{"formula": "10H-SiC", "sg": "P3m1", "case": "uniaxial strain ∥ [0001]: +0.5%", "xc": "LDA", "volume [Å³ per atom]": 10.3, "expt.": "unstrained SiC (P3m1): volume = 10.34 Å³/atom (diffraction)"}
{"formula": "Ga2S2BrI", "sg": "Pmm2", "xc": "PET-OMat-S+D3(BJ) (machine-learned potential)", "energy of formation [eV per atom]": -0.74}
{"formula": "Na2ThBr6", "sg": "P-31m", "xc": "r2SCAN+D3(BJ)", "lowest optical phonon at the zone centre (negative if imaginary) [cm⁻¹]": 29.58}
{"formula": "AlB4P3As2", "sg": "R3m", "xc": "revPBE0", "calculated smallest direct gap [eV]": 3.188}